1. BaSrSnBiO6 (F-43m): AM05 electronic DOS in a window of about ±0.4 eV centered on the Fermi energy 0.107 states/eV per atom
2. Pd7Sn7Pb (Pm): PET-MAD-S 1.6 (machine-learned potential) Hill shear modulus 28.17 GPa, isotropic Young's modulus in the Voigt–Reuss–Hill (VRH) scheme 76.12 GPa, Γ-point frequency of the computational cell's topmost phonon branch 200.9 cm-1, alloy formation enthalpy from the P2/m parent compounds Pd7Sn8 and Pd7Pb8 6.923 meV per atom, Poisson's ratio (Voigt–Reuss–Hill average) 0.351, longitudinal sound speed in the polycrystalline material 3.568 km s⁻¹
3. Ti5Co(10-10) slab (P63/mmc), t_film = 4.7 Å: DFT-HSE06 electron work function 3.97 eV
4. Ca2Pd3Al4Ge (P-4m2): DFT-PBEsol formation energy -0.68 eV per atom
5. MnNi3 (R-3m): DFT-HSE06 electronic DOS in a window of about ±0.4 eV centered on the Fermi energy 0.320 states/eV per atom, spin polarization around the Fermi energy -38.45 %, maximum local spin moment 3.881 μB [observed: MnNi3 (phase not stated): ordered moment = 3.2 μB (for Mn, ordered alloy, approximate, neutron diffraction and magnetization)]
6. Hf2SnSe6 (C2/m), ultrathin sheet, 1-layer-thick film: mBEEF (remark: doubtful: it includes the strain energy of another functional's geometry) formation energy -1.01 eV per atom
7. VZnGa2(100) slab (I-4m2), t_film = 3.6 Å: DFT-HSE06 (remark: doubtful: it includes the strain energy of another functional's geometry) E_surf 1.72 J/m²
8. La6Ga2NO (Fm-3m), neutral La-site vacancy (VLa), 30-atom supercell, referenced to the pure elements: DFT-PBEsol E_f 1.80 eV
9. B1 strontium sulphide(110) slab, t_film = 10.6 Å: vdW-DF calculated Eg 1.93 eV [observed: bulk SrS (rock salt, Fm-3m): band gap = 4.3 eV (indirect)]
10. TiGeO4 (Pmmm), O-site N (NO) (next to 3 Ge), 12.5% N substitution: AM05 M_tot per cell 1 μB, maximum local spin moment 0.567 μB
11. wurtzite cadmium(II) oxide(11-20) slab (P63mc), t_film = 14.5 Å: DFT-HSE06 mean distance to the closest neighbouring atom 2.158 angstrom, distance between the top and bottom atomic planes of the slab 12.71 angstrom, shortest interatomic contact 2.092 angstrom
12. Au2Ag (I41/amd), neutral interstitial Ag (Ag_i), silver-rich, 24 atoms/cell: optB88-vdW (remark: doubtful: it includes the strain energy of another functional's geometry) E_f 4.73 eV
13. Ta5S8 (C2/m), sheet, 2 layers: r²SCAN+D3(BJ) electron work function 5.91 eV
14. scandium vanadate (C2/c), vanadium-site Ru (Ru_V), 1/4 substitution: DFT-HSE06 (remark: doubtful) calculated largest energy gap near the Fermi level 1.910 eV [observed: undoped ScVO4 (I41/amd): optical gap = 3.49 eV (77 K, lowest band of the luminescence excitation spectrum)]
15. thiodithiazyl dichloride (P21), ultrathin sheet, 1-layer-thick film: HSE06+D3 cleavage energy 0.18 J/m²
16. Nb4Co6GaGe (P-6m2): DFT-r2SCAN volumetric mass density 9.271 g/cc, mean distance to the closest neighbouring atom 2.482 angstrom, lattice parameter a 4.860 angstrom, cell parameter along the c axis 15.20 angstrom, average nearest-neighbor distance around Ga (CN = 6) 2.394 angstrom
17. Han purple (BaCuSi2O6) (I4/mmm), neutral H interstitial (H_i), 40 atoms per supercell: PBEsol+DMFT largest lasting magnetic moment of any d shell in the paramagnetic regime 0.897 μB, instantaneous d-shell moment (maximum over sites) 1.044 μB
18. Rh3Sn (P63/mmc): DFT-HSE06 calculated Eg 0.00 eV
19. La2PAs (R-3m), (11-20) surface, 4.3 Å film: MVS ionisation energy 3.82 eV
20. Cd3ZnS2Te2 (P3m1), (11-20) surface, 6.4 Å film: DFT-HSE06 electron affinity 3.54 eV
21. Li4MgZnCd2As4 (I-42m): rVV10 average electron effective mass 0.05 m_0
22. SrGe2As2, ultrathin sheet: mBEEF electron affinity 3.95 eV
23. Rh2CuSi (P4/mmm), Si-site In (InSi), 1/8 substitution: PET-OMAD-S (machine-learned potential) energy of substitution 2.30 eV
24. HfTi2Se6 (P-31c): MS-B86bl (remark: doubtful: it includes the strain energy of another functional's geometry) formation energy -1.16 eV per atom